When CaMgScIn in F-43m is calculated with DFT-r2SCAN, the volume is 25.3 Å³/atom. We ran SCAN on InMoNi6 in P4/mmm and found that its density of states within about 0.2 eV of the Fermi level is 0.839 states/eV per atom. When B2 RuV (uniaxially strained by +1.5% along [111]) is calculated with DFT-r2SCAN, the lattice constant a is 2.992 Å, the density is 9.431 g/cm³, the mean distance to the nearest neighbour is 2.579 Å, the shortest distance from Ru to its first shell of neighbours is 2.579 Å, the longest distance from Ru to its first shell of neighbours is 2.625 Å and the mean transverse strain is -0.491 %. In experiments on unstrained RuV (Pm-3m), a = 3.003 Å (polycrystal, X-ray diffraction). We ran PET-MAD-S 1.6 (machine-learned potential) on L12 Ag3In and found that its volume is 18.4 Å³/atom. Experiment gives Ag3In (Pm-3m) a volume of 17.79 Å³/atom (diffraction).